Simulation summary

Within DFT-PBEsol, cubic RhBiS in #198 is found to have an effective mass of electrons of 0.43 m_0.

Within optB88-vdW, monoclinic PbSnSSe in #8 is found to have an effective mass of electrons of 0.23 m_0.

Within revTPSS, rhombohedral RbScS2 in #160 is found to have an effective mass of electrons of 0.78 m_0.

As measured, BaTiO3 (phase not stated) has an electron mass of 10 m_e (smallest effective mass, slightly oxygen-deficient). orthorhombic perovskite BaTiO3 was studied in DFT (LDA), where its effective mass of electrons equals 0.66 m_0.

Within EV93, orthorhombic Li2MnBr2Cl2 in #65 ((1,1) superlattice) (remark: doubtful) is found to have an effective mass of electrons of 2.43 m_0.

Within rev-vdW-DF2, hexagonal Ga2TeS in #186 is found to have an effective mass of electrons of 0.17 m_0.

Within TASK, trigonal Pb2H2O2ClBr in #156 (remark: doubtful) is found to have an effective mass of electrons of 0.60 m_0.

tetragonal CsRbAg2Cd2Se4 in #115 ((2,2) superlattice) was studied in DFT-PBEsol, where its effective mass of electrons equals 0.13 m_0.

Within DFT (r2SCAN), triclinic Mg2Sn2SbPAs2 in #1 ((1,1) superlattice) is found to have an effective mass of electrons of 0.10 m_0.

Within hybrid DFT (HSE06), triclinic LaBrClI in #2 ((2,2) superlattice) is found to have an effective mass of electrons of 1.10 m_0.

monoclinic CaLaCuSe3 in #11 was studied in DFT (r2SCAN), where its effective mass of electrons equals 0.54 m_0.

Within hybrid DFT (HSE06), monoclinic Lu2TaNbO8 in #5 ((1,1) superlattice) is found to have an effective mass of electrons of 3.12 m_0.

orthorhombic Mg2SeS in #26 ((1,1) superlattice) was studied in hybrid DFT (HSE06), where its effective mass of electrons equals 0.24 m_0.

Within DFT (r2SCAN), hafnon (HfSiO4) (remark: doubtful) is found to have an effective mass of electrons of 4.68 m_0.

orthorhombic CsTlNiSe2 in #44 was studied in r2SCAN-L, where its effective mass of electrons equals 0.67 m_0.

Within DFT (r2SCAN), MgZnS2 in P3m1 (3 + 3 superlattice) is found to have an effective mass of electrons of 0.24 m_0.

Within DFT-PBEsol, triclinic RbHSO3 in #2 is found to have an effective mass of electrons of 1.33 m_0.

hexagonal Cs2Zn2AsP in #187 ((1,1) superlattice) was studied in SCAN+rVV10, where its effective mass of electrons equals 0.36 m_0.

Within DFT-PBEsol, tetragonal SrSnN2 in #122 is found to have an effective mass of electrons of 0.22 m_0.

Measurements on ZnS (P63mc) find an electron mass of 0.28 m_e (experimental value quoted from Madelung's 1992 compilation). Within hybrid DFT (HSE06), 2H-ZnS is found to have an effective mass of electrons of 0.20 m_0.

monoclinic Sc2InAlN4 in #6 was studied in DFT (r2SCAN), where its effective mass of electrons equals 0.27 m_0.

Within hybrid DFT (HSE06), LiLuPdGe in F-43m is found to have an effective mass of electrons of 0.29 m_0.

Within hybrid DFT (HSE06), orthorhombic Na2SiO3 in #36 is found to have an effective mass of electrons of 0.47 m_0.

Within DFT (r2SCAN), trigonal BaAlSnH in #156 is found to have an effective mass of electrons of 0.35 m_0.